HSEsol+SOC predicts that C₄H₈N₁₂Se₆ (P2₁/c) has a calculated smallest direct gap of 0.248 eV. vdW-DF-C09 gives Ge₄TeF₆ (R3) a calculated smallest direct gap of 1.454 eV. HSE06 hybrid DFT gives V₃HfO₆ (R3̄) (-0.8% equibiaxial strain in (0001)) a calculated smallest direct gap of 2.374 eV, an energy relative to the unstrained cell of 1.475 meV/atom and a mean in-plane stress, positive in tension of -2.326 GPa. GW (G0W0 from r2SCAN) gives PdTeO₃ (P2₁/m) a calculated smallest direct gap of 2.101 eV and a median energy of the optical transitions of 6.683 eV. HSE06+D3(BJ) gives C18H12N2Se2 (C2) a calculated smallest direct gap of 3.629 eV and a hole mass (harmonic mean over directions) of 2.123 m_e. TASK gives ZnGeO3 (R-3c) (on the lattice of ZnSnO3) a calculated smallest direct gap of 1.191 eV. HSE06+D3(BJ) predicts that Sn₂TiS₄Se₂ (P3̄m1) has a calculated smallest direct gap of 1.187 eV. DFT (PBEsol) gives ScIn₂B₂N₅ (R3m) (keeping the In₂GaB₂N₅ lattice) a calculated smallest direct gap of 1.080 eV. GLLB-SC predicts that HfAl2F8 (C2/m) (+2% biaxial strain in the (010) plane, other dimensions held) has a calculated smallest direct gap of 4.984 eV. GLLB-SC gives Cd3S2Se (P-4m2) a calculated smallest direct gap of 1.814 eV. HISS+SOC gives Si₆H₁₂N₃OP (R3m) a calculated smallest direct gap of 4.432 eV. mBJ predicts that CsRbAg6Te4 (C2/m) (+0.8% uniaxial strain along [001]) has a calculated smallest direct gap of 2.987 eV. rVV10 gives C₂H₆Cl₂SO (P2₁) (P = 6 GPa) a calculated smallest direct gap of 2.272 eV. r2SCAN meta-GGA predicts that Y₅N₃O₃ (Pmm2) has a calculated smallest direct gap of 2.820 eV. HSE06 hybrid DFT predicts that K2NaNF6 (Fm-3m) has a calculated smallest direct gap of 4.380 eV and a hole mass (harmonic mean over directions) of 6.253 m_e. HSE06 hybrid DFT predicts that Zn₅Hg₃S₇Se (P3m1) has a calculated smallest direct gap of 1.391 eV and a hole mass (harmonic mean over directions) of 0.486 m_e. rev-vdW-DF2 gives HfTi4S10 (P-3m1) (+3% biaxial strain in the (0001) plane, other dimensions held) (remark: doubtful: the gap is so narrow that the bands may be crossed or inverted) a calculated smallest direct gap of 0.280 eV. r2SCAN-L gives SrAsH (R3m) (-0.75% equibiaxial strain in (0001)) a calculated smallest direct gap of 1.814 eV. DFT (PBEsol) gives Al₃Ga₃In₂As₈ (P3m1) a calculated smallest direct gap of 0.262 eV. HISS gives krypton (Kr) (Im3̄m) (P = 1 GPa) a calculated smallest direct gap of 9.387 eV. In the lab, Kr (solid, Fm-3m) at ambient pressure shows a band gap of 11.7 eV (from Wannier series limit, n=2 and 3 lines, optical exciton series). GW (G0W0 from r2SCAN) predicts that ZnAl4As4S (R3m) (-3.6% biaxial strain in the (0001) plane) has a calculated smallest direct gap of 2.413 eV. r2SCAN+D3(BJ)-ATM predicts that thiourea (thiocarbamide) phase VI (Pnma) (P = 4 GPa) has a calculated smallest direct gap of 3.406 eV. DFT (PBEsol) gives chromium disulfide (CrS₂) (Fmm2) a calculated smallest direct gap of 0.955 eV. HSE06 hybrid DFT gives Ti₃Sr₂BaO₉ (P3̄m1) (under uniaxial strain of +1.6% in the [112̄0] direction) a calculated smallest direct gap of 3.434 eV. r2SCANh gives HP1-silicon(IV) sulfide (P2₁/c) a calculated smallest direct gap of 4.473 eV. r2SCAN meta-GGA gives CuAgSr₂S₂F₂ (P4̄m2) a calculated smallest direct gap of 1.703 eV. HSE12s gives GeSc₄Se₇ (P3̄m1) a calculated smallest direct gap of 1.915 eV. DFT (PBEsol) predicts that BiPbAsSe₅ (P1̄) has a calculated smallest direct gap of 0.824 eV. HSE06 hybrid DFT predicts that ZnPbMg₂S₄ (P3m1) (keeping the Mg₂HgZnS₄ lattice) has a calculated smallest direct gap of 2.479 eV and a hole mass (harmonic mean over directions) of 1.235 m_e. HSEsol predicts that Cu2CdSnTe4 (I-42m) has a calculated smallest direct gap of 0.579 eV. GW (G0W0 from r2SCAN) gives Ca3SiO (Imma) (+1% uniaxial strain along [100]) a calculated smallest direct gap of 0.926 eV. Measurements on unstrained Ca3SiO (Imma) find a band gap of 0.87 eV (powder, diffuse reflectance). r2SCAN+D3(BJ)-ATM predicts that NbLu₃O₇ (Pnma) has a calculated smallest direct gap of 3.243 eV. Experiment gives NbLu3O7 (alloy, Fm-3m) a band gap of 3.8 eV (absorption edge in optical transmission).